DFT results

FeVO3 (space group R3c) | MACE-MPA-0 (machine-learned potential) | lowest ω_opt(Γ) (< 0 if imaginary) -218.9 cm^-1
MgCdTe2 (space group P3m1), +1.5% shear strain between [1-100] and [0001] | PBE | direction-averaged hole mass m_h (harmonic mean) 0.303 m_e | strain energy E_s 0.261 meV atom⁻¹ | shear component of the stress tensor 0.159 GPa
monoclinic NbRuSr2O6 (space group C2/m), -0.8% biaxial strain in the (001) plane | PBEsol | net spin moment 0.1 μ_B/atom
pyrochlore La2Ti2O7 (space group Fd-3m), +1.5% uniaxial strain along [110], other dimensions held | LDA | calculated band gap 2.7 eV; vs observed: unstrained La2Ti2O7 (P21): optical gap = 4.0 eV
tetragonal VRuSi4 (space group P4/mmm) | SevenNet-0 (machine-learned potential) | second-order elastic constant C44 81.81 GPa
beta-trisilicon tetranitride, at 5 GPa | PBEsol | lowest ω_opt(Γ) (< 0 if imaginary) 169.8 cm^-1 | mean clamped-ion dielectric constant 4.280; vs observed: Si3N4 (P63/m) at ambient pressure: electronic permittivity = 4
tetragonal ZnHg2MgSe4 (space group P-4m2) | LAK (remark: doubtful: it includes the strain energy of another functional's geometry) | relative energy vs. Pmm2 ordering -1.229 meV atom⁻¹
MoReS4 (space group R3m), at 3 GPa | PBE+D3(BJ) | average volume per atom 16 Å³/atom
monoclinic ordered Ge1.5Si1.5N4 (space group Pm), +2.4% biaxial strain in the (100) plane, other dimensions held | PBE+D3(BJ) | average electron effective mass 0.35 m_e
monoclinic Si3CGe2 (space group Cm), +2% biaxial strain in the (010) plane | PET-OMat-S (machine-learned potential) | average volume per atom 18 Å³/atom
hexagonal tantalum disilicide | LDA | lattice parameter along the a axis 4.747 Å | c-axis length 6.528 Å | crystal density 9.273 g/cc | average nearest-neighbor distance 2.556 Å; vs observed: a = 4.77, c = 6.55 Å, density = 9.14 g/cm³ (given as specific gravity)
HfNb2CN2 (space group P3m1), +1% biaxial strain in the (11-20) plane | PBE | near-Fermi-level density of states (DOS, window half-width ≈ 0.2 eV) 0.430 states/eV per atom
tetragonal ordered In0.5Al0.5P (space group P-4m2), +1% biaxial strain in the (001) plane | PBE | strain energy E_s 1.478 meV atom⁻¹ | mean in-plane stress σ_∥ (positive = tensile) 1.017 GPa
Al2AsSb (space group P4/mmm), at 1 GPa | r2SCAN | lowest ω_opt(Γ) (< 0 if imaginary) -62.34 cm^-1
orthorhombic NiFe4 (space group Fmmm) | MACE-MPA-0 (machine-learned potential) | E_f 0.0 eV atom⁻¹
trigonal Cd6S3SeTe2 (space group P3m1) | PET-OMat-S (machine-learned potential) | Voigt–Reuss–Hill shear modulus 15.26 GPa | Hill-averaged Young's modulus 40.97 GPa | second-order elastic constant C11 63.98 GPa | second-order elastic constant C12 34.33 GPa | second-order elastic constant C13 29.58 GPa | second-order elastic constant C33 74.86 GPa
L12-ordered CuAu3, +1.5% biaxial strain in the (001) plane, other dimensions held | PBE | average nearest-neighbor distance 2.882 Å | shortest Cu–neighbor distance in the first coordination shell 2.882 Å | first-shell Cu bond distance (max.) 2.903 Å
hexagonal PtCoSSe (space group P-6m2) | PBE (remark: not the ground state; doubtful) | near-Fermi-level density of states (DOS, window half-width ≈ 0.4 eV) 0.793 states/eV per atom | maximum site-projected spin moment 1.067 μ_B
orthorhombic AlGa3P3Sb (space group Pmm2), on the lattice of Ga3AlAs3Sb | PBEsol | average electron effective mass 0.05 m_e
tetragonal VCuLa2O6 (space group P4/mmm) | PET-OMat-S (machine-learned potential) | B_0 164 GPa
Pa3Sb4 (space group I-43d), -1% uniaxial strain along [110] | PBEsol | calculated band gap 0.0 eV
antifluorite diberyllium carbide, -1.5% uniaxial strain along [111] | PBEsol | direction-averaged hole mass m_h (harmonic mean) 0.296 m_e | strain energy E_s 2.332 meV atom⁻¹ | tension-positive uniaxial stress -7.524 GPa
tetragonal GaPb2SbO6 (space group P4/mmm) | PBEsol | lattice parameter along the a axis 3.956 Å | c-axis length 8.005 Å | crystal density 9.303 g/cc | average nearest-neighbor distance 2.109 Å
CdZn3S2Se2 (space group Cmm2), +1.6% biaxial strain in the (100) plane | PBEsol+D3 | direction-averaged hole mass m_h (harmonic mean) 0.295 m_e | strain energy E_s 4.171 meV atom⁻¹ | mean in-plane stress σ_∥ (positive = tensile) 1.881 GPa